Computed values

BaAsH [P21/m] was studied in PBEsol0+SOC, where its volume per atom equals 25.3 Å3/atom.
Within HSE06+D3(BJ), PdS₄Sn [C2/m] is found to have a volume per atom of 19.4 Å3/atom.
Within DFT (LDA), MgTe [F-43m] is found to have a volume per atom of 32.2 Å3/atom. Measurements on MgTe (P63mc) find a volume of 32.42 Å³/atom (diffraction).
Within r2SCAN+D3(BJ), Nb₃S₅Se [R3] is found to have a volume per atom of 19.7 Å3/atom.
In₃Ru₂Ti₃ [P6̄2m] was studied in r2SCAN+D3(BJ)+SOC, where its volume per atom equals 17.3 Å3/atom.
I₂SSr₂ [R3̄m] was studied in PET-OMAD-S+D3(BJ) (machine-learned potential), where its volume per atom equals 33.5 Å3/atom.
In₅Sb₃Se₃ [Pmm2] was studied in PBE0, where its volume per atom equals 34.3 Å3/atom.
ordered Ba₀.₂₅Ca₀.₇₅O [P6₃/mmc] was studied in PET-OMat-S+D3(BJ) (machine-learned potential), where its volume per atom equals 15.9 Å3/atom.
Cd₂OSe [P3m1] (at 1 GPa) was studied in BLYP, where its volume per atom equals 23.7 Å3/atom.
K₂SbScTe₄ [P2/m] was studied in SevenNet-0+D3(BJ) (machine-learned potential), where its volume per atom equals 33.0 Å3/atom.
Within AM05, Cd3HgSe2STe [Cm] is found to have a volume per atom of 29.3 Å3/atom.
monoclinic copper germanium sulphide (+0.5% biaxial strain in the (010) plane) was studied in PET-OMat-S (machine-learned potential), where its volume per atom equals 18.9 Å3/atom.
cadmium monoxide [R3m] was studied in optB86b-vdW, where its volume per atom equals 16.6 Å3/atom. In experiments on CdO (Fm-3m), the volume is 12.94 Å³/atom (diffraction).
BaMg2AgSi [I4mm] was studied in r2SCAN+SOC, where its volume per atom equals 25.2 Å3/atom.
Lu3ScS4F4 [I4mm] was studied in DFT (PBEsol), where its volume per atom equals 14.6 Å3/atom.
ordered Sn₀.₂₅Si₀.₂₅Ge₀.₅ [P3m1] (at 6 GPa) was studied in DFT (PBEsol), where its volume per atom equals 22.8 Å3/atom.
Within DFT (r2SCAN), Al₄GaN₂P₃ [I4̄m2] (+1.6% biaxial strain in the (001) plane) is found to have a volume per atom of 15.9 Å3/atom.
InNi₃Si₂ [P6/mmm] was studied in DFT (PBEsol), where its volume per atom equals 13.7 Å3/atom.
Si2Se3S [C2] was studied in DFT (PBEsol), where its volume per atom equals 24.5 Å3/atom.
Within hybrid DFT (HSE06), ordered Cd₀.₂₅Hg₀.₂₅Zn₀.₅S [R3m] (-1.5% uniaxial strain along [11-20]) is found to have a volume per atom of 22.6 Å3/atom.
IrMnNbRu [F4̄3m] (-0.5% biaxial strain in the (111) plane) was studied in DFT (PBEsol), where its volume per atom equals 14.5 Å3/atom.
Within DFT (r2SCAN), α-PbO2-type germanium oxide is found to have a volume per atom of 9.1 Å3/atom. Experimentally, GeO2 (P42/mnm) has a volume of 9.26 Å³/atom (diffraction).
AsCuS₂Sc₂ [I4̄m2] was studied in PET-OMAD-S (machine-learned potential), where its volume per atom equals 22.4 Å3/atom.
Within mBEEF, Sr2Sn4Te5S [C2/m] is found to have a volume per atom of 32.8 Å3/atom.
Within mBEEF, hexagonal magnesium boronitride (+1.5% uniaxial strain along [1-100]) is found to have a volume per atom of 12.4 Å3/atom. Experiment gives unstrained Mg3BN3 (P63/mmc) a volume of 12.46 Å³/atom (diffraction).
Au₃S₂Te₂V [Cmm2] was studied in mBEEF, where its volume per atom equals 26.7 Å3/atom.
Ga2BAs3 [I-4m2] (+3% biaxial strain in the (001) plane) was studied in MS-PBEl, where its volume per atom equals 20.6 Å3/atom.
Within rMS-RPBEl, Zr3MoRu2 [P4/mmm] is found to have a volume per atom of 17.7 Å3/atom.
Within rVV10, ordered Sr₀.₅Ca₀.₅I₀.₇₅Br₁.₂₅ [Cm] is found to have a volume per atom of 38.1 Å3/atom.
wurtzite indium monophosphide [P6₃mc] (+0.75% uniaxial strain along [1-100]) was studied in DFT (r2SCAN), where its volume per atom equals 25.8 Å3/atom. As measured, unstrained InP (F-43m) has a volume of 25.03 Å³/atom (diffraction).
Within PBE0+SOC, Al₇As₅Bi₃In [R3m] is found to have a volume per atom of 26.7 Å3/atom.
Within DFT (PBEsol), ordered Lu₂Pt₂Al₀.₅Ga₀.₅ [C2/m] is found to have a volume per atom of 19.4 Å3/atom.